LaCo2Al9 [P6/mmm, hexagonal] | GGA-PBEsol | modulus of rigidity (G) 58 GPa | Young's modulus 146 GPa
Ru2TiAl [Pmma, orthorhombic] | r²SCAN | modulus of rigidity (G) 108 GPa | Young's modulus 279 GPa
Mn5Rh4Au4Sn [Pmmn, orthorhombic] | r²SCAN | modulus of rigidity (G) 51 GPa | Young's modulus 138 GPa
AgAl31O48 [R3, rhombohedral] | r²SCAN | modulus of rigidity (G) 157 GPa | Young's modulus 390 GPa
Hf2In2C [P63/mmc, hexagonal] | r²SCAN | modulus of rigidity (G) 64 GPa | Young's modulus 160 GPa
Tl2TiO5 [Pnma] | r2SCAN+rVV10 | modulus of rigidity (G) 57 GPa | Young's modulus 153 GPa
Ni16Ge14BAs [Pm] | r²SCAN | modulus of rigidity (G) 67 GPa | Young's modulus 175 GPa
K4Hg2PoSe [R-3m, rhombohedral] | r2SCAN+rVV10 | modulus of rigidity (G) 11 GPa | Young's modulus 28 GPa
LaTi3TaN5 [Pmmn, orthorhombic] | r²SCAN | modulus of rigidity (G) 134 GPa | Young's modulus 339 GPa
InMo3O6 [P-1, triclinic] | r²SCAN | modulus of rigidity (G) 34 GPa | Young's modulus 87 GPa
CaHf12PbGe4C6 [P-6, hexagonal] | r²SCAN | modulus of rigidity (G) 88 GPa | Young's modulus 217 GPa
Th2Rh12As7 [P-3, trigonal] | r²SCAN | modulus of rigidity (G) 58 GPa | Young's modulus 157 GPa
Ba3Si2O7 [R-3c] | r²SCAN | modulus of rigidity (G) 23 GPa | Young's modulus 59 GPa
NiAlO(AsO4) [P-1, triclinic] | r2SCAN+U | modulus of rigidity (G) 84 GPa | Young's modulus 209 GPa
Ca2LaZn2Si2O8(AsO4) [I41/acd, tetragonal] | r²SCAN | modulus of rigidity (G) 62 GPa | Young's modulus 162 GPa
RbSc15O4 [P-6m2, hexagonal] | r²SCAN | modulus of rigidity (G) 48 GPa | Young's modulus 119 GPa
gamma-TiCu | r²SCAN | modulus of rigidity (G) 67 GPa | Young's modulus 175 GPa; vs experimental value: TiCu (amorphous): Young's modulus 98.1 GPa
CuMgSbO4 [Imma, orthorhombic] | r²SCAN | modulus of rigidity (G) 52 GPa | Young's modulus 137 GPa
Ag2Al2TeS3 [C2] | r²SCAN | modulus of rigidity (G) 19 GPa | Young's modulus 51 GPa
Ni11AuSn4Te8 [P63/mmc, hexagonal] | DFT-LDA | modulus of rigidity (G) 30 GPa | Young's modulus 79 GPa
ordered IrGa0.75Al0.25 [Im-3m, cubic] | r²SCAN | modulus of rigidity (G) 75 GPa | Young's modulus 205 GPa
Pt4Sc3InO14 [R-3m, rhombohedral] | r²SCAN | modulus of rigidity (G) 113 GPa | Young's modulus 290 GPa
ordered In1.5Ga0.5O3 [Ia-3, cubic] | r²SCAN | modulus of rigidity (G) 72 GPa | Young's modulus 190 GPa
Lu2MnCo5B2 [P4/mbm, tetragonal] | r²SCAN | modulus of rigidity (G) 105 GPa | Young's modulus 257 GPa
ScSiS3 [C2/m] | r²SCAN | modulus of rigidity (G) 17 GPa | Young's modulus 42 GPa
NbMnSi [P-62m, hexagonal] | r²SCAN | modulus of rigidity (G) 109 GPa | Young's modulus 267 GPa
Ta2Pt3Se4S4 [Pbam, orthorhombic] | r2SCAN+rVV10 | modulus of rigidity (G) 28 GPa | Young's modulus 70 GPa
K2MgSnSe4 [I-42m, tetragonal] | r2SCAN+rVV10 | modulus of rigidity (G) 17 GPa | Young's modulus 41 GPa
FeSi [Pnma] | r²SCAN | modulus of rigidity (G) 95 GPa | Young's modulus 237 GPa; vs experimental value: FeSi (P213): shear modulus 116.5 GPa (ultrasonic interferometry with synchrotron X-rays), Young's modulus 310 GPa
NiCu5Ge2 [P4/mmm, tetragonal] | r²SCAN | modulus of rigidity (G) 54 GPa | Young's modulus 145 GPa
Rb2GeS3 [C2/m] | r2SCAN+rVV10 | modulus of rigidity (G) 7 GPa | Young's modulus 19 GPa
Mo2GaC MAX phase | r²SCAN | modulus of rigidity (G) 103 GPa | Young's modulus 263 GPa